Simulation summary

SevenNet-l3i5+D3(BJ) (machine-learned potential) predicts that CB4Cl6O (R3m) has a V/N of 22.5 Å^3/atom. As measured, it has a volume of 22.69 Å³/atom (292 K, diffraction). PBEsol gives NbRu2Al (#123) (P4/mmm ordering, 67% unlike pairs) a V/N of 14.3 Å^3/atom. When NbRu2Al (Fm-3m) is measured, the volume is 14.43 Å³/atom (diffraction). PBEsol gives Cr2ZnN (P63/mmc) a V/N of 10.5 Å^3/atom. PBEsol gives ordered MgS0.375Se0.5Te0.125 (#123) a V/N of 19.9 Å^3/atom. CHGNet 0.3.0 (machine-learned potential) gives La2Hf2O7 (C2/m) a V/N of 18.3 Å^3/atom. MACE-MPA-0 (machine-learned potential) gives Eu2Au4GaGe3 (#115) a V/N of 21.6 Å^3/atom. PET-MAD-S 1.6 (machine-learned potential) gives W3Ru3AgAl (Pmm2) a V/N of 15.0 Å^3/atom. r2SCAN predicts that NbRu4Mo5 (#123) has a V/N of 15.3 Å^3/atom. PET-MAD-S 1.6 (machine-learned potential) gives Ga2AlSb2P (#44) a V/N of 25.8 Å^3/atom. rev-vdW-DF2 predicts that Hf2WS2Se4 (#156) (-2.4% [1-100] uniaxial strain) has a V/N of 22.7 Å^3/atom. r2SCAN predicts that YWF6 (#225) has a V/N of 18.7 Å^3/atom. r2SCAN gives La2BiTe (#67) a V/N of 35.6 Å^3/atom. HSE06 gives ordered Cd0.5Hg0.5Se (#122) a V/N of 29.3 Å^3/atom. PET-OMat-S (machine-learned potential) predicts that PdIn (#62) has a V/N of 18.8 Å^3/atom. OFR2 predicts that KZrS2 (#166) has a V/N of 21.9 Å^3/atom. r2SCAN gives V5Ir (#65) (external pressure of 2 GPa) a V/N of 13.2 Å^3/atom. SevenNet-l3i5 (machine-learned potential) predicts that strontium copper tungstate (#12) has a V/N of 13.2 Å^3/atom. When Sr2CuWO6 (I4/m) is measured, the volume is 12.32 Å³/atom (diffraction). HSE06 gives Pb3STe2 (#164) a V/N of 31.7 Å^3/atom. vdW-DF-cx predicts that La3Au2Si4 (#12) has a V/N of 22.5 Å^3/atom. SOGGA11 gives Mg7Sn (#225) ((001) biaxial strain, ε = +1%) a V/N of 24.6 Å^3/atom. WC gives SrY2Se4 (P2/m) a V/N of 29.2 Å^3/atom. PBEsol predicts that Na3InCl6 (#146) (external pressure of 2 GPa) has a V/N of 23.1 Å^3/atom. PET-OMat-S (machine-learned potential) predicts that YbPt3B2 (#191) has a V/N of 14.0 Å^3/atom. vdW-DF3-opt2 gives La2Cu4P3 (#119) a V/N of 17.6 Å^3/atom. MACE-MPA-0 (machine-learned potential) predicts that CoPdGeSi3 (#160) has a V/N of 15.0 Å^3/atom. r²SCAN+D3(BJ) predicts that ordered Cs2Rb2Zn0.5Hg0.5Bi2 (#12) (external pressure of 1 GPa) has a V/N of 48.8 Å^3/atom. r2SCAN predicts that In3Al2B3P8 (#16) ((010) biaxial strain, ε = +1%) has a V/N of 18.7 Å^3/atom. Stillinger-Weber (force field) gives CdHg4S2Se3 (Imm2) a V/N of 26.8 Å^3/atom. r2SCAN predicts that ordered CuGa0.5Al0.5S2 (#5) has a V/N of 18.5 Å^3/atom. PET-OMAD-S (machine-learned potential) predicts that MgHgCdSe3 (#156) has a V/N of 27.7 Å^3/atom. r²SCAN-L predicts that CaCu2Sn2 (#63) has a V/N of 21.7 Å^3/atom. spline MEAM (force field) gives tantalum (#66) a V/N of 18.9 Å^3/atom. In the lab, Ta (P-421m) shows a volume of 18.34 Å³/atom (diffraction).